Ba5SrO2(CO4)2 [#4] by r2SCAN -> formation energy -2.56 eV per atom
Mn2Co3Sb [#164] by r2SCAN -> formation energy -0.17 eV per atom
RbAgHfF6 [#63] by r2SCAN -> formation energy -3.21 eV per atom
Hf4Ta2V7Mo5 [#12] by PBE -> formation energy -0.13 eV per atom
KZn4AsP2 [P4/mmm] by r2SCANh -> formation energy -0.41 eV per atom
Cs2HgZnF6 [Fm-3m] by r2SCAN+rVV10 -> formation energy -2.56 eV per atom
KCrBr3 [#15] by r2SCAN -> formation energy -1.40 eV per atom
CoAlO4H2 [#166] by r2SCAN+rVV10 -> formation energy -1.90 eV per atom
Cs2LiCr(CN)6 [#225] by r2SCAN -> formation energy -0.25 eV per atom
AuCu3-type YIn3, spin-restricted by r2SCAN -> formation energy -0.53 eV per atom
MgCoBeH5 [#129], spin-restricted by r2SCAN -> formation energy -0.08 eV per atom
UGa2 [#191] by r2SCAN -> formation energy -0.39 eV per atom [experimental value: formation enthalpy = -121 kJ/mol (give or take 0.062, at 298 K, by liquid gallium solution calorimetry)]